Computed values

DFT (PBEsol) predicts that a neutral O-site vacancy (V_O) (next to 1 Mg and 2 Mo) in majindeite (Mg₂Mo₃O₈) (periodic cell with 26 atoms) (remark: doubtful: the average over energy may be far from the value at the Fermi level itself, and can even change the other way) has a density of states within about 0.4 eV of the Fermi level of 0.190 states/eV per atom.
PW91 gives TiO₂-B(001) (12.5 Å thick) an ionization energy of 6.77 eV. Experimentally, TiO2 (P42/mnm) has an ionisation energy of 7.36 eV (single crystal, (001) face, photoelectron spectroscopy).
hybrid DFT (HSE06) predicts that a sheet of SnGe5S3Se3 (remark: doubtful: the k-points may have missed a band edge, or a crossing of bands) has a computed band gap of 1.60 eV.
BLYP gives TiNiGe(001) in Pnma, No. 62 (7.1 Å thick) (remark: doubtful: it includes the strain energy of another functional's geometry) a surface energy of 1.60 J/m2.
DFT (PBE) gives Sn3Si2GeO12 in P2 a mean electron effective mass of 0.43 m_e.
DFT (PBE) gives AgBiS₂(112̄0) in R3̄m, No. 166 (4.1 Å thick) an electron affinity of 3.02 eV.
DFT (LDA) predicts that a freestanding sheet of TiSnS₄ in C2/m, No. 12 (2 monolayers) (remark: doubtful) has a density of states within about 0.2 eV of the Fermi level of 0.184 states/eV per atom.
DFT (PBE) predicts that Ga2NAs in R3m has a density of states within about 0.2 eV of the Fermi level of 0.143 states/eV per atom.
optB86b-vdW predicts that Pt₂Si(101) in I4/mmm, No. 139 (9.9 Å thick) has a density of states within about 0.2 eV of the Fermi level of 0.301 states/eV per atom.
EAM (force field) predicts that Co4CuAg3 in P-6m2 has a shear modulus (Hill average) of 41.35 GPa, a Young's modulus (Hill average) of 113.0 GPa, an elastic constant C11 of 206.1 GPa, an elastic constant C12 of 125.2 GPa, an elastic constant C13 of 99.55 GPa and an elastic constant C33 of 208.2 GPa.
DFT (r2SCAN) predicts that the (110) surface of zinc-blende HgSe in F-43m (13.0 Å film) has a surface energy of 0.17 J/m2.
DFT (r2SCAN) predicts that a neutral Ga-site vacancy (V_Ga) in wurtzite-derived beta-CuGaO₂ (periodic cell with 32 atoms) has a net spin moment of the cell of 3 μB and a largest spin moment on one atom of 0.393 μB.
DFT (PBE) gives a neutral S-site vacancy (V_S) (next to 1 Li and 3 Zr) in LiCuZr₄S₈ in I4̄m2, No. 119 (periodic cell with 28 atoms) a mean outward shift of the defect site's first shell of neighbours of 0.735 Å and a largest shift of a host atom of 1.712 Å.
PET-OMAD-S (machine-learned potential) gives MgZnHgTe₃(100) in Imm2, No. 44 (6.7 Å thick) a surface energy of 0.28 J/m2.
PBE+D3 gives a sheet of Cu3Bi2 in P-3m1 (2 layers) a computed band gap of 0.00 eV.
DFT (PBE) gives CoNiCu in I4mm, No. 107 (remark: doubtful: it includes the strain energy of another functional's geometry) a formation energy of 0.09 eV/atom.